Computed values

PBEsol run on Ga2S2Se (space group I41md) finished: ΔH_f = -0.6 eV/atom
HSE06 run on VNi2Sn (space group Fm-3m), using the NbNi2Sn cell parameters finished: calculated bandgap energy = 0.0 eV
vdW-DF2 run on MgCuP (space group P4/nmm) finished: ΔH_f = -0.4 eV/atom
HSE06 run on Nb2Ru (space group P-3m1), under 6 GPa pressure (remark: without LO-TO splitting) finished: ω_max(Γ) = 266 1/cm
PET-OMAD-S (machine-learned potential) run on Ga3AlPAs3 (space group R3m) finished: lowest zone-centre optic mode frequency (negative when imaginary) = 45.15 1/cm
PET-OMat-S (machine-learned potential) run on V3W2 (space group I4/mmm) finished: B_0 = 219 GPa
GFN1-xTB (tight binding) run on Si5C (space group P3m1) (remark: without LO-TO splitting) finished: ω_max(Γ) = 636 1/cm
MACE-MPA-0 (machine-learned potential) run on KLiCdO2 (space group P3m1) finished: isotropic shear modulus μ (Hill approximation) = 26.48 GPa, aggregate Young's modulus Y (VRH) = 67.76 GPa, single-crystal elastic constant C11 = 81.42 GPa, single-crystal elastic constant C12 = 27.78 GPa, single-crystal elastic constant C13 = 35.88 GPa, single-crystal elastic constant C33 = 104.4 GPa
PBEsol run on Lu3CuO6 (space group P-1) finished: ΔH_f = -2.8 eV/atom
r2SCAN run on BeMg3Se4 (space group I-42m) finished: static dielectric constant κ = 7
MACE-MPA-0 (machine-learned potential) run on SrAg2Cu (space group R3m) finished: single-crystal elastic constant C44 = 14.03 GPa, ν (Hill average) = 0.320, polycrystalline P-wave velocity = 3.077 km s⁻¹, polycrystalline shear wave velocity = 1.582 km s⁻¹, Debye characteristic temperature from elastic data = 182.6 K
LDA run on SnPbSi2Te6 (space group P312) finished: volume per atom = 30 A^3/atom
r2SCAN run on Zr2AgAl (space group P4/mmm) finished: N(E) within ~0.2 eV of E_F = 0.832 states/eV per atom, Fermi-surface average of v_F = 3.685 10⁵ m/s, direction-averaged Drude plasma frequency = 4.476 eV, Drude ħω_p (ab-plane component) = 4.970 eV, bare c-axis plasma frequency ω_p,c = 3.272 eV, ρ_0λ averaged over transport directions = 11.02 10⁻¹⁶ Ω m²
HSE06 run on Ca2AlNbO6 (space group I4/m) finished: ΔH_f = -3.1 eV/atom
optB86b-vdW run on MgZnY4Sc2N2 (space group I4/mmm) finished: volume per atom = 20 A^3/atom
PBEsol+U run on DyIrSi3 (space group I4mm), [100] axis strained uniaxially by +1% finished: magnetization M = 1.0 μB per atom
PET-MAD-S 1.6 (machine-learned potential) run on YScIn2N4 (space group P-42m) finished: ΔH_f = -0.9 eV/atom
r2SCAN run on Ga3Al2P3Sb2 (space group R3m) finished: ΔH_f = -0.4 eV/atom
HSE12 run on NaLaVO4 (space group P4/nmm), [001] axis strained uniaxially by -1.5% (remark: not the ground state) finished: volume per atom = 13 A^3/atom
MACE-MPA-0 (machine-learned potential) run on Tl3AsO4 (space group P63) finished: volume per atom = 24 A^3/atom
r2SCAN run on CaPb3F8 (space group Pm-3m) finished: ω_max(Γ) of the simulation cell = 351.4 1/cm, alloy formation enthalpy from the Fm-3m parent compounds CaF2 and PbF2 = 13.75 meV/atom
PBEsol run on Mg6Pd2Cu (space group P-3m1) (remark: without LO-TO splitting) finished: ω_max(Γ) = 313 1/cm
PBEsol run on rhombohedral MoB2 finished: volume per atom = 9 A^3/atom; vs experimental value: MoB2 (P6/mmm): volume = 8.14 Å³/atom (diffraction)
r2SCAN run on In3Al2As5 (space group I-4m2) finished: B_0 = 65 GPa
BLYP run on TiAuAl2 (space group P4/mmm) finished: lowest zone-centre optic mode frequency (negative when imaginary) = 100.8 1/cm
PET-OMat-S (machine-learned potential) run on PdPtNi2Te8 (space group C2/m) (remark: doubtful: it includes the strain energy of another functional's geometry) finished: ΔH_f = -0.3 eV/atom
PET-OMat-S (machine-learned potential) run on LiIrSe2 (space group P-3m1) finished: lowest zone-centre optic mode frequency (negative when imaginary) = 174.5 1/cm, Tr(κ_L)/3 at room temperature = 8.252 W/m·K, phonon thermal conductivity perpendicular to the c-axis at room temperature = 11.80 W/m·K, lattice thermal conductivity in the c direction at room temperature = 1.154 W/m·K, orientation-averaged phonon thermal conductivity at room temperature for isotopically pure material = 8.390 W/m·K
LDA run on Cs3Au2Br (space group Immm) finished: hole conductivity effective mass (directional harmonic mean) = 0.656 m0
HSE06 run on AlB2PAs2 (space group Imm2), ε = +2% along [010], all other strain components zero finished: calculated lowest direct bandgap = 1.981 eV
HSE12+SOC run on CaAg2Ga3 (space group P6/mmm) finished: volume per atom = 20 A^3/atom
r2SCAN run on Al2SSe2 (space group Cm) finished: density ρ = 3.358 g/cc, mean NN distance = 2.327 angstrom, lattice parameter a = 12.73 angstrom, lattice parameter b = 3.774 angstrom, lattice parameter c = 5.540 angstrom, conventional unit cell angle β = 115.0 °
r2SCAN run on Ca2Sb2O7 (space group C2/m) finished: m_e* = 0.49 m0